Q: What does HSEsol give for YScTa2O8 [No. 3]?
A: The calculated VBM–CBM gap is 5.73 eV.

Task: estimate the PBE result for TiSnO4 [No. 164] (pressurized to 2 GPa).
Answer: harmonic mean of the directional hole effective masses 1.375 m0

Task: estimate the r2SCAN result for Na4HgSb2 [No. 166].
Answer: average volume per atom 33.7 Å³/atom

Q: What does PBEsol give for ZnSnN2 [P-6m2] (+2% uniaxial strain along [1-100], other dimensions held)?
A: The average nearest-neighbour interatomic distance is 2.115 Å, the distance from zinc to the closest atom in its first coordination shell is 2.115 Å and the maximum first-shell bond length around zinc is 2.243 Å.

Task: estimate the PBE result for SiO2 (silicon(IV) oxide) [No. 19] (ε_biax = +0.75% in the (100) plane).
Answer: unit-cell parameter a 7.109 Å, b-axis length 7.241 Å, c-axis lattice parameter 7.242 Å, D_calc 2.141 g/cm³, average nearest-neighbour interatomic distance 1.625 Å and distance from oxygen to the closest atom in its first coordination shell 1.625 Å
As measured, SiO2 (P212121) has a = 7.09, b = 7.22, c = 7.3 Å (diffraction, on the paper's own axes). As measured, unstrained SiO2 (β-tridymite, P212121) has a density of 2.239 g/cm³ (428 K).

Q: What does r2SCAN give for HfZr2SnO8 [No. 21]?
A: The CBM effective mass is 1.03 m0.

Q: What does PBE+D3(BJ) give for Ta2NbMoSe8 [No. 44] (ε_biax = +3.6% in the (010) plane)?
A: The maximum first-shell bond length around molybdenum is 2.576 Å and the lattice strain perpendicular to the (010) planes is -1.291 %.

Q: What does PBE give for Na2MgGeO4 [C2/m] (+3% biaxial strain in the (001) plane, other dimensions held)?
A: The calculated direct band gap is 2.510 eV.